DFT results

Nb4Mo3Ir (Pmmm) by MACE-MPA-0 (machine-learned potential) -> bulk modulus 250 GPa
L12 Mn$_{3}$Ge, uniaxial strain ∥ [001]: -1.2% by r2SCAN+SOC -> density of states within about 0.2 eV of the Fermi level 0.608 states/eV per atom, largest spin moment on one atom 3.184 μB, largest orbital moment on one atom, in size 0.003 μB [measured: unstrained Mn3Ge (Pm-3m): ordered moment = 0.87 μB (powder, for Mn, saturation magnetisation per Mn)]